Crystal; Symmetry; System; Functional; Remark; Bulk modulus [GPa]; measured
zincblende mercury selenide; F4̄3m, cubic; -; PBEsol; -; 52; bulk modulus 51.7 GPa (zincblende)
Cd4 Se1 Te6 Zn3; R3m, rhombohedral; -; PET-MAD-S 1.6 (machine-learned potential); -; 42; -
Ga1 N3 Sc2; P4/mmm, tetragonal; -; PBEsol; -; 210; -
As1 O6 Pb2 Sc1; P4/mmm, tetragonal; -; MACE-MPA-0 (machine-learned potential); -; 136; -
Hf1 S4 Sn1; Imma, orthorhombic; -; PET-OMAD-S (machine-learned potential); -; 43; -
NbAs (niobium arsenide); I4₁md, tetragonal; -; PET-OMAD-S (machine-learned potential); -; 155; bulk modulus 179.6 GPa (tetragonal, powder, 300 K, high-pressure XRD)
La1 Lu1 O6 Sc2; R3, rhombohedral; -; PBEsol; -; 151; -
B2 Ga1 In1 N4; P2/m, monoclinic; -; PBEsol; -; 157; -
Ca2 O6 Sn1 Ti1; Pmm2, orthorhombic; -; rigid-ion Morse (force field); doubtful: the cell is unstable against strain in DFT; 167; -
ScZn2S3F; P-6m2; -; PET-MAD-S 1.6 (machine-learned potential); -; 110; -
cubic calcium titanate; Pm3̄m, cubic; -; MACE-MPA-0 (machine-learned potential); -; 180; CaTiO3 (Pnma): bulk modulus 176 GPa
Ga2Al2PSb3; P-4m2; -; MACE-MPA-0 (machine-learned potential); -; 58; -
cubic rubidium cadmium chloride; -; lattice fixed to that of CsCdCl₃; r2SCAN+rVV10; -; 34; -
O6 Sn1 Sr1 Zr2; P4/mmm, tetragonal; -; PBE; -; 155; -
bcc iron; -; -; PBEsol; -; 225; bulk modulus 168.3 GPa (bcc)
As1 Bi1 In2; P4̄m2, tetragonal; -; PET-MAD-S 1.6 (machine-learned potential); -; 54; -
Co2Ni2GeSi3; Pm; -; PET-OMat-S (machine-learned potential); -; 166; -
Ga1 In1 Sb2; P3m1, trigonal; -; LDA; -; 50; -
Bi2O2S; I4/mmm; -; PBEsol; -; 93; -
MnZn; Pm-3m; -; PBEsol; -; 134; -
VMn2Al; P42/mmc; -; MACE-MPA-0 (machine-learned potential); -; 173; -
Fe2NiSn; Ama2; -; PET-OMat-S (machine-learned potential); -; 115; -
AgTlSe2; P3m1; -; MACE-MPA-0 (machine-learned potential); -; 38; -
Li1 Na1 S2; P6₃/mmc, hexagonal; -; SevenNet-l3i5+D3(BJ) (machine-learned potential); -; 41; -